Within DFT-r2SCAN, ordered Mg0.75Zn0.25S (P-43m) is found to have a shear modulus G of 24 GPa and an E of 63 GPa.
F2O3TaTl (Cc) was studied in G0W0 from r2SCAN, where its G0W0 onset of fast impact ionisation for electrons equals 8.7 eV, its one-shot GW band gap adopted for the impact-ionization rate calculation equals 3.31 eV, its G0W0 onset energy for rapid impact ionization by hot holes equals 5.9 eV and its G_0W_0 lifetime τ_e at E − E_CBM = 15 eV equals 1.97 fs.
Within r2SCAN+U, AlCaF7Mn (P2/m) is found to have a bulk modulus B_0 of 67 GPa.
The (100) surface of alpha-SnSe (Pnma) was studied in DFT-r2SCAN, where its VBM depth below vacuum equals 4.8 eV. Experiment gives it an ionisation energy of 4.92 eV (orthorhombic (GeS-type, Pnma), (100) face, XPS secondary cut-off).
H3LiPd (Pm-3m) was studied in DFT-PBEsol, where its shear modulus G equals 42 GPa and its E equals 109 GPa.
SnGe7B24 (Cm) (gap: HSE06, wavelength: 589, thickness: 500) was studied in r2SCAN with independent particles and HSE06's gap, where absorption reaches 1 per μm (remark: by direct transitions alone, 0.78 eV above the indirect gap), where its photon energy at α = 1 × 10⁴ cm⁻¹ equals 2.55 eV.
ordered Hf0.5Ti0.5B2 (Immm) was studied in DFT-r2SCAN, where its magnetic moment equals 0.0 μ_B/atom.
HfMo (Pm-3m) was studied in DFT-r2SCAN, where its shear modulus G equals 31 GPa and its E equals 87 GPa.